{"formula": "IrO4Sr", "sg": "P2/c, No. 13", "xc": "r²SCAN", "E_form [eV per atom]": -1.6}
{"formula": "LaNi4Sb12", "sg": "Im-3, No. 204", "xc": "r²SCAN", "shear modulus G [GPa]": 28, "Young's modulus [GPa]": 74}
{"formula": "BiCdTe3Tl", "sg": "P63mc, No. 186", "xc": "HSE06", "theoretical band gap [eV]": 1.0}
{"formula": "Nb", "xc": "r²SCAN", "E_form [eV per atom]": 0.0}
{"formula": "Sc2SnF8", "sg": "Cmmm", "xc": "r2SCAN+rVV10", "crystallographic density Dx [g/cm³]": 3.29, "cohesive energy [eV per atom]": 5.47}
{"formula": "Mg4CdTe5", "sg": "R3m", "xc": "r²SCAN", "theoretical band gap [eV]": 2.3}
{"formula": "3R-CuO2Sc", "xc": "PBE", "E_form [eV per atom]": -2.4}
{"formula": "TlSbSe2", "sg": "P-1", "xc": "r2SCAN+rVV10", "volume per atom [Å³/atom]": 29, "experimental value": "TlSbSe2 (Cmmm): volume = 28.21 Å³/atom (diffraction)"}
{"formula": "F3HgK", "sg": "R3c, No. 161", "xc": "r²SCAN", "magnetic moment [μ_B/atom]": 0.0}
{"formula": "CoCs2MnS4", "sg": "Imm2, No. 44", "xc": "r²SCAN", "E_form [eV per atom]": -1.1}
{"formula": "CoHO2", "sg": "Pca21, No. 29", "xc": "r2SCAN+rVV10", "volume per atom [Å³/atom]": 7, "experimental value": "CoHO2 (P63/mmc): volume = 7.77 Å³/atom (diffraction)"}
{"formula": "CuH6Sr2", "sg": "Fm-3m, No. 225", "xc": "r²SCAN", "magnetic moment [μ_B/atom]": 0.0}
{"formula": "Br6CrCs2Li", "sg": "P-3m1, No. 164", "xc": "r2SCAN+rVV10", "crystallographic density Dx [g/cm³]": 4.39, "decomposition energy ΔEd (compound minus competing phases) [meV atom⁻¹]": -19, "cohesive energy [eV per atom]": 3.25}
{"formula": "F6Li2Pb", "sg": "P-31m, No. 162", "xc": "HSEsol", "volume per atom [Å³/atom]": 11}
{"formula": "Cs8Mn2S9", "sg": "P1, No. 1", "case": "transition: Curie", "xc": "r2SCAN linear response", "Weiss temperature from linear-response exchange parameters [K]": -610, "width of the magnon spectrum calculated by linear response [meV]": 61}
{"formula": "Ag2Gd", "sg": "I4/mmm, No. 139", "xc": "PBE", "magnetic moment [μ_B/atom]": 0.0}
{"formula": "CaMnNH", "sg": "R-3m", "xc": "r2SCAN+rVV10", "crystallographic density Dx [g/cm³]": 3.66, "decomposition energy ΔEd (compound minus competing phases) [meV atom⁻¹]": 70, "cohesive energy [eV per atom]": 3.92}
{"formula": "Gd2MnO6", "sg": "I-42m", "xc": "PBE", "volume per atom [Å³/atom]": 14}
{"formula": "FeOF", "sg": "Imma", "xc": "r2SCAN+U", "crystallographic density Dx [g/cm³]": 1.96, "decomposition energy ΔEd (compound minus competing phases) [meV atom⁻¹]": 247, "experimental value": "FeOF (rutile, P42/mnm): density = 4.56 g/cm³ (X-ray density, X-ray cell)"}
{"formula": "Mn2NZr2", "sg": "P-3m1, No. 164", "xc": "r2SCAN+rVV10", "E_form [eV per atom]": -0.7}
{"formula": "GePt3", "sg": "P4/mbm, No. 127", "xc": "r²SCAN", "volume per atom [Å³/atom]": 15}
{"formula": "BBeLiN2", "sg": "P-421m, No. 113", "xc": "PBE", "crystallographic density Dx [g/cm³]": 2.02, "decomposition energy ΔEd (compound minus competing phases) [meV atom⁻¹]": 220, "cohesive energy [eV per atom]": 5.23}
{"formula": "F2Mn3O2", "sg": "C2, No. 5", "xc": "r2SCAN+U", "volume per atom [Å³/atom]": 13}
{"formula": "B2Ni3Zn", "sg": "P6222, No. 180", "xc": "r²SCAN", "magnetic moment [μ_B/atom]": 0.0}